Calculated properties

According to rVV10, orthorhombic CHf2N3Zr2 (space group No. 25) (remark: doubtful: it includes the strain energy of another functional's geometry) has a formation energy of -1.61 eV/atom.
According to BEEF-vdW, pyrite-type O2Pb (space group No. 205) has a volume of 13.7 Å³/atom. When O2Pb (P42/mnm) is measured, the volume is 13.88 Å³/atom (diffraction).
At the HSE06 level, CsRbH4P2 (space group Pm) shows an electron effective mass of 0.38 m_e.
According to r2SCAN0, trigonal Ga3InP4 (space group No. 156) has a theoretical band gap of 2.60 eV.
At the r2SCAN level, GeSi11C2 (space group R3m) shows a density of states within about 0.4 eV of the Fermi level of 0.076 states/eV per atom.
According to PET-MAD-S 1.6 (machine-learned potential), tetragonal CdF2Se2Sr2 (space group No. 115) has a volume of 22.4 Å³/atom.
According to r2SCAN+D3(BJ)-ATM+SOC, trigonal CsH6KRbRh (space group No. 156) has a formation energy of -0.37 eV/atom.
At the PBEsol level, trigonal Al3AsP2 (space group No. 156) shows a volume of 21.2 Å³/atom.
At the GFN1-xTB (tight binding) level, alpha-Sn (space group Fd-3m) (+0.5% biaxial strain in the (110) plane) shows a volume of 34.6 Å³/atom. When unstrained Sn (Fd-3m) is measured, the volume is 34.19 Å³/atom (diffraction).
According to HLE16, Y2Sc2GaN5 (space group Immm) (remark: doubtful) has an electron effective mass of 0.42 m_e.
At the PBEsol level, monoclinic AlTe3Y (space group No. 11) shows a shear modulus (Hill average) of 8.59 GPa, a Young's modulus (Hill average) of 22.72 GPa, a Poisson's ratio (Hill average) of 0.323, a longitudinal speed of sound in a polycrystal of 2.610 km/s and a transverse speed of sound in a polycrystal of 1.335 km/s.
At the BEEF-vdW level, triclinic CHf3Zr3 (space group No. 1) shows a density of states within about 0.4 eV of the Fermi level of 0.927 states/eV per atom and an energy of mixing from Hf6C and Zr6C in the P-31m structure of 1.034 meV/atom.
At the r2SCAN level, antifluorite Na2Se shows a lattice constant a of 6.772 Å, a density of 2.673 g/cm³, a mean distance to the nearest neighbour of 2.932 Å and a mean distance from Se to its 8 nearest neighbours of 2.932 Å. Experimentally, Na2Se (Fm-3m) has a = 6.823 Å (antifluorite) and a density of 2.625 g/cm³ (C1).
According to SevenNet-0 (machine-learned potential), tetragonal Cu3NiTi4 (space group No. 99) has a volume of 14.3 Å³/atom.
According to r2SCAN, triclinic GaPS2Se2 (space group No. 1) has a formation energy of -0.45 eV/atom.
According to PBEsol, YZnIn5 (space group P4/mmm) has a resistivity at 300 K of 20.1 μΩ cm.